Crystal & Symmetry & Functional & Result & measured \\
\hline
ordered SnS$_{0.25}$Se$_{0.75}$ & Pm, monoclinic & HSE06@PBE & theoretical band gap 1.05 eV & SnS0.25Se0.75 (alloy, Pnma): band gap = 0.99 eV (77 K) \\
Chevrel-phase Mo$_6$TlSe$_8$ & - & PET-OMat-S (machine-learned potential) & formation energy -0.51 eV per atom & - \\